Calculated properties

FePtNi4 (space group Cmmm), +3% biaxial strain in the (100) plane
functional: DFT (PBEsol)
calculated VBM–CBM gap: 0.00 eV

Ba₂IrO₄ (space group I4/mmm, No. 139)
functional: DFT (PBEsol)
calculated VBM–CBM gap: 0.00 eV
measured: Ba2IrO4 (I4/mmm): band gap 0.11 eV (film, 295 K, optical absorption edge)

Ba3Tb2O5Cl2 (space group I4/mmm), +1.2% biaxial strain in the (110) plane
functional: HSEsol
remark: doubtful: the k-points may have missed a band edge, or a crossing of bands
calculated VBM–CBM gap: 3.38 eV

Cs2BaCd2Se4 (space group C2/m), on the lattice of Cs2BaCd2Te4
functional: hybrid DFT (HSE06)
calculated VBM–CBM gap: 2.29 eV